At the HSE06 level, tetragonal Zn2SnGeN4 (space group I-4) (uniaxially strained by -0.5% along [001]) shows a computed band gap of 2.04 eV.

When KTaO3 (Pm-3m) is measured, the volume is 12.69 Å³/atom (298 K, diffraction). At the r2SCAN level, cubic perovskite KTaO3 shows a volume of 12.8 Å³ per atom.

Measurements on In0.5Ga0.5P (alloy, F-43m) find a band gap of 1.9 eV (298 K, direct, random alloy (disordered Ga/In)). According to HSE06, rhombohedral ordered In0.5Ga0.5P (space group R-3m) has a computed band gap of 0.60 eV.

According to r2SCAN+D4, rhombohedral La2AlInO6 (space group R-3) has a highest zone-centre vibration of the computed cell of 712.5 cm⁻¹.

At the r2SCAN level, monoclinic BaCa2Pb3S6 (space group C2/m) shows a density of 5.347 g/cm³, a mean distance to the nearest neighbour of 2.888 Å, a lattice constant a of 7.336 Å, a lattice constant b of 12.65 Å, a lattice constant c of 7.319 Å and a β of the conventional cell of 109.4 °.

At the HISS level, tetragonal FeAu3 (space group I4/mmm) shows a lowest optical phonon at the zone centre (negative if imaginary) of 69.55 cm⁻¹.

At the r2SCAN+D3(BJ) level, monoclinic ZrReSn2S8 (space group C2/m) shows a density of states within about 0.4 eV of the Fermi level of 0.468 states/eV per atom.

In experiments on unstrained ZrO2 (tetragonal, P42/nmc), the band gap is 5.8 eV. According to HSE06, tetragonal ZrO2 (space group P42/nmc) (+3% axial strain along [100] at fixed cross-section) has a computed band gap of 5.45 eV.

At the PBEsol on HSE06 bands + SOC level, tetragonal ordered Mg0.5Zn0.5O (space group P4/nmm) (2 GPa) shows an electron mobility at 300 K (mean over directions) of 263.5 cm²/(V s), an electron mobility at 300 K (in the basal plane) of 269.0 cm²/(V s) and an electron mobility at 300 K (along c) of 252.7 cm²/(V s).

At the HSE06 level, TiNiSi4 (space group R-3m) (-1.5% uniaxial strain along [11-20]) shows a volume of 14.4 Å³ per atom.

At the HSE06 level, Be2Si2PSb3 (space group C2) shows an electron effective mass of 0.44 electron masses.

At the MACE-MPA-0 (machine-learned potential) level, TiCoPtGa (space group I-4m2) (at 2 GPa) (remark: without LO-TO splitting) shows a highest zone-center phonon of 240 cm⁻¹.